First-principles data

FeAl (Imma) (at 4 GPa) was studied in HSE06 (remark: doubtful: the cells may differ in a second way, such as a distortion that only some of them made, so their differences needn't come from the stated change; without LO-TO splitting), where its top zone-centre optical mode equals 360 cm^-1. Within MACE-MPA-0 (machine-learned potential), NbRuSi (P4/nmm) is found to have a V/N of 15 Å^3/atom. Within PET-OMAD-S (machine-learned potential), δ′-dititanium nitride (biaxial ε∥ = -1%, (100) plane) is found to have a V/N of 12 Å^3/atom. Experimentally, unstrained Ti2N (I41/amd) has a volume of 12.58 Å³/atom (diffraction). monoclinic Pt2HfS3Se3 (Cm) was studied in HSE06+D3(BJ), where its calculated energy band gap equals 1.2 eV. Within PBEsol, 2H-YCuO2 (P63/mmc) is found to have a ΔEf of -2.5 eV per atom. VCo3Al2 (P4/mmm) (-2.4% uniaxial strain along [001]) was studied in PET-OMat-S (machine-learned potential), where its E_strain equals 2.837 meV/atom and its σ_uniaxial (tensile > 0) equals -3.227 GPa. orthorhombic OsTi3 (Immm) was studied in r²SCAN, where its ΔEf equals -0.5 eV per atom. trigonal PtNbS3Se (P3m1) was studied in r²SCAN+rVV10 (remark: without LO-TO splitting), where its top zone-centre optical mode equals 368 cm^-1. cubic SnNi4Ag (F-43m) was studied in MACE-MPA-0 (machine-learned potential), where its minimum optical phonon frequency ω_min at the Γ point (imaginary modes negative) equals 45.75 cm^-1. Within AM05, B1 strontium sulfide (-0.8% [111] uniaxial strain) is found to have a V/N of 27 Å^3/atom. When unstrained SrS (Fm-3m) is measured, the volume is 27.26 Å³/atom (diffraction). Y2CBr2 (R-3m) (+3.6% shear strain between [11-20] and [0001]) was studied in DD-RSH-CAM, where its calculated energy band gap equals 1.9 eV. tetragonal Pd2Co5Mn (I4/mmm) was studied in MS-B86bl, where its mean density of states in a window of roughly ±0.2 eV centred on EF equals 0.487 states/eV per atom, its spin polarization P close to the Fermi level equals -40.49 % and its maximum spin magnetic moment on a single atom equals 3.638 μB. rhombohedral copper(I) nitrate (R-3c) was studied in PBEsol, where its hole effective mass mh* harmonically averaged over directions equals 1.985 mₑ, its G_VRH equals 19.17 GPa, its modulus of elasticity (Hill average) equals 53.26 GPa, its Voigt-Reuss-Hill Poisson ratio ν_VRH equals 0.389 and its longitudinal sound speed in the polycrystalline material equals 4.979 km/s. orthorhombic NiMoZrSi3 (Amm2) (lattice fixed to that of ZrHfNiSi3) was studied in MS-B86bl, where its mean density of states in a window of roughly ±0.2 eV centred on EF equals 0.494 states/eV per atom. MgTi2C (P63/mmc) was studied in PBEsol, where its mean density of states in a window of roughly ±0.2 eV centred on EF equals 0.763 states/eV per atom, its G_VRH equals 33.89 GPa, its modulus of elasticity (Hill average) equals 91.48 GPa, its C11 equals 233.1 GPa, its C12 equals 76.34 GPa and its C13 equals 31.25 GPa. Within PET-OMat-S (machine-learned potential), GaAl2N3 (I4/mmm) (-0.8% biaxial strain in the (001) plane) is found to have an E_strain of 1.455 meV/atom and a ⟨σ∥⟩ (tension positive) of -3.362 GPa.